Computed values

In the lab, HfO2 (P21/c) shows a formation enthalpy of -1145 kJ/mol (298 K, Barin thermochemical tables). Within DFT-r2SCAN, monoclinic HfO2 (space group #14) is found to have a formation energy from the elements of -3.84 eV per atom.